Simulation summary

r2SCAN gives TaTiWMo (Pmmn) (-3% uniaxial strain along [100]) a length of lattice vector a of 3.117 angstrom, a b-axis lattice constant of 4.617 angstrom, a unit-cell parameter c of 9.027 angstrom, a ρ of 13.00 g/cm³, a mean nearest-neighbour (NN) spacing of 2.706 angstrom and a minimum distance from Ta to its nearest neighbors of 2.729 angstrom.
PBE+D3(BJ) gives Mo3ReS4Se4 (P-6m2) a length of lattice vector a of 3.228 angstrom, a unit-cell parameter c of 24.54 angstrom, a ρ of 6.884 g/cm³, a mean nearest-neighbour (NN) spacing of 2.451 angstrom, a minimum distance from S to its nearest neighbors of 2.390 angstrom and a longest S bond length in the first coordination shell of 2.410 angstrom.
PBE+U gives GdNiIrGe2 (P4/nmm) a length of lattice vector a of 4.262 angstrom and a unit-cell parameter c of 9.707 angstrom.
PBEsol predicts that Ni7Si4 (P-6m2) has a length of lattice vector a of 3.822 angstrom, a unit-cell parameter c of 9.697 angstrom, a ρ of 7.084 g/cm³, a mean nearest-neighbour (NN) spacing of 2.289 angstrom, a minimum distance from Si to its nearest neighbors of 2.206 angstrom and a longest Si bond length in the first coordination shell of 2.527 angstrom.
PBEsol gives GdYN2 (P-6m2) a length of lattice vector a of 4.013 angstrom, a unit-cell parameter c of 4.909 angstrom, a ρ of 6.650 g/cm³, a mean nearest-neighbour (NN) spacing of 2.317 angstrom, a minimum distance from N to its nearest neighbors of 2.317 angstrom and a longest N bond length in the first coordination shell of 2.454 angstrom.
PBE predicts that Sc5In2N7 (R-3m) has a length of lattice vector a of 3.246 angstrom, a unit-cell parameter c of 55.06 angstrom, a ρ of 5.478 g/cm³ and a mean nearest-neighbour (NN) spacing of 2.271 angstrom.
PBE gives LaAlGe (I41md) a length of lattice vector a of 4.372 angstrom, a unit-cell parameter c of 14.86 angstrom, a ρ of 5.579 g/cm³ and a mean nearest-neighbour (NN) spacing of 2.753 angstrom. In the lab, it shows a = 4.339, c = 14.821 Å (tetragonal, ordered alpha-ThSi2 derivative, single crystal, 300 K, powder XRD).
PBEsol gives Ti3V2Si3 (P63/mcm) a length of lattice vector a of 7.273 angstrom, a unit-cell parameter c of 4.891 angstrom, a ρ of 4.888 g/cm³, a mean nearest-neighbour (NN) spacing of 2.515 angstrom, a minimum distance from V to its nearest neighbors of 2.445 angstrom and a longest V bond length in the first coordination shell of 2.537 angstrom.
PBE+D3(BJ) predicts that BiSb3Te6 (R3m) (-4.5% biaxial strain in the (0001) plane) has a length of lattice vector a of 4.109 angstrom, a unit-cell parameter c of 62.47 angstrom, a ρ of 7.306 g/cm³, a mean nearest-neighbour (NN) spacing of 3.015 angstrom, a minimum distance from Bi to its nearest neighbors of 3.031 angstrom and a longest Bi bond length in the first coordination shell of 3.208 angstrom.
PBEsol gives PtNiGeSi (Pmc21) a length of lattice vector a of 3.516 angstrom, a b-axis lattice constant of 5.894 angstrom, a unit-cell parameter c of 5.414 angstrom, a ρ of 10.49 g/cm³ and a mean nearest-neighbour (NN) spacing of 2.342 angstrom.
PBEsol predicts that CdTiBi2 (R-3m) has a length of lattice vector a of 3.716 angstrom, a unit-cell parameter c of 25.23 angstrom, a ρ of 9.551 g/cm³ and a mean nearest-neighbour (NN) spacing of 2.939 angstrom.
r2SCAN predicts that TiTaWCo9 (P3m1) (uniaxial strain ∥ [0001]: +1.2%) has a length of lattice vector a of 5.033 angstrom, a unit-cell parameter c of 6.253 angstrom, a ρ of 11.41 g/cm³, a mean nearest-neighbour (NN) spacing of 2.506 angstrom, a minimum distance from Co to its nearest neighbors of 2.497 angstrom and a longest Co bond length in the first coordination shell of 2.564 angstrom.
r2SCAN predicts that BaO2 (Pnma) (under 3 GPa) has a length of lattice vector a of 8.478 angstrom, a b-axis lattice constant of 5.307 angstrom, a unit-cell parameter c of 4.268 angstrom, a ρ of 5.856 g/cm³, a mean nearest-neighbour (NN) spacing of 1.803 angstrom and a minimum distance from O to its nearest neighbors of 1.463 angstrom. As measured, BaO2 (tetragonal, I4/mmm) at ambient pressure has a density of 5.43 g/cm³.
PBE predicts that BaNi4In2Si4 (I-42m) has a length of lattice vector a of 6.778 angstrom and a unit-cell parameter c of 8.129 angstrom.
PBEsol predicts that a nanosheet of CdNi2Br6 (-1% in-plane uniaxial strain perpendicular to the shortest lattice vector) has a length of lattice vector a of 3.711 angstrom, a b-axis lattice constant of 19.32 angstrom, a mean nearest-neighbour (NN) spacing of 2.527 angstrom, a height difference Δz between the highest and lowest atoms of 3.083 angstrom, a minimum distance from Br to its nearest neighbors of 2.477 angstrom and a longest Br bond length in the first coordination shell of 2.743 angstrom.
PBEsol predicts that In2CuSn (C2/m) (under 1.5 GPa) has a length of lattice vector a of 5.659 angstrom, a b-axis lattice constant of 3.304 angstrom, a unit-cell parameter c of 9.451 angstrom, a ρ of 8.041 g/cm³, a mean nearest-neighbour (NN) spacing of 2.783 angstrom and a minimum distance from Cu to its nearest neighbors of 2.663 angstrom.
PBE predicts that Au2In (P63/mmc) (under 2.5 GPa) has a length of lattice vector a of 4.812 angstrom, a ρ of 14.60 g/cm³, a mean nearest-neighbour (NN) spacing of 2.814 angstrom and an average distance from the Au site to its first coordination shell of 3.049 angstrom.
PBE gives CdHgSeTe (R3m) a length of lattice vector a of 4.550 angstrom, a unit-cell parameter c of 22.26 angstrom, a ρ of 6.486 g/cm³, a mean nearest-neighbour (NN) spacing of 2.748 angstrom, a minimum distance from Se to its nearest neighbors of 2.711 angstrom and a longest Se bond length in the first coordination shell of 2.739 angstrom.
PBE+D3(BJ) gives WMoSe4 (P-6m2) a length of lattice vector a of 3.279 angstrom, a unit-cell parameter c of 12.76 angstrom, a ρ of 8.324 g/cm³, a mean nearest-neighbour (NN) spacing of 2.532 angstrom, a minimum distance from Se to its nearest neighbors of 2.528 angstrom and a longest Se bond length in the first coordination shell of 2.536 angstrom.
PBEsol predicts that CdZnSe2 (R3m) (biaxially strained by +3% in the (0001) plane) has a length of lattice vector a of 4.258 angstrom, a unit-cell parameter c of 20.00 angstrom, a ρ of 5.327 g/cm³, a mean nearest-neighbour (NN) spacing of 2.513 angstrom, a minimum distance from Zn to its nearest neighbors of 2.438 angstrom and a longest Zn bond length in the first coordination shell of 2.548 angstrom.
PBEsol gives BiFeTa2O8 (Cm) (uniaxial strain ∥ [010]: -1%) a length of lattice vector a of 12.77 angstrom, a b-axis lattice constant of 3.821 angstrom, a unit-cell parameter c of 6.217 angstrom, a ρ of 8.265 g/cm³, a mean nearest-neighbour (NN) spacing of 1.983 angstrom and a minimum distance from O to its nearest neighbors of 1.908 angstrom.
PBE+D3(BJ) gives HfTi4Se10 (P-3m1) (under 4.5 GPa) a length of lattice vector a of 3.454 angstrom, a unit-cell parameter c of 28.33 angstrom, a ρ of 6.580 g/cm³, a mean nearest-neighbour (NN) spacing of 2.540 angstrom, a minimum distance from Hf to its nearest neighbors of 2.614 angstrom and a longest Hf bond length in the first coordination shell of 2.614 angstrom.
PBE gives Ta4MoWCo2 (P4/mmm) (+2.25% biaxial strain in the (110) plane) a length of lattice vector a of 4.481 angstrom, a unit-cell parameter c of 6.468 angstrom, a ρ of 14.35 g/cm³, a mean nearest-neighbour (NN) spacing of 2.762 angstrom, a minimum distance from Mo to its nearest neighbors of 2.761 angstrom and a longest Mo bond length in the first coordination shell of 2.761 angstrom.
PBEsol predicts that In8PAs7 (I-42m) (biaxially strained by +0.75% in the (110) plane) has a length of lattice vector a of 6.071 angstrom, a unit-cell parameter c of 24.40 angstrom, a ρ of 5.444 g/cm³, a mean nearest-neighbour (NN) spacing of 2.617 angstrom, a minimum distance from As to its nearest neighbors of 2.635 angstrom and a longest As bond length in the first coordination shell of 2.652 angstrom.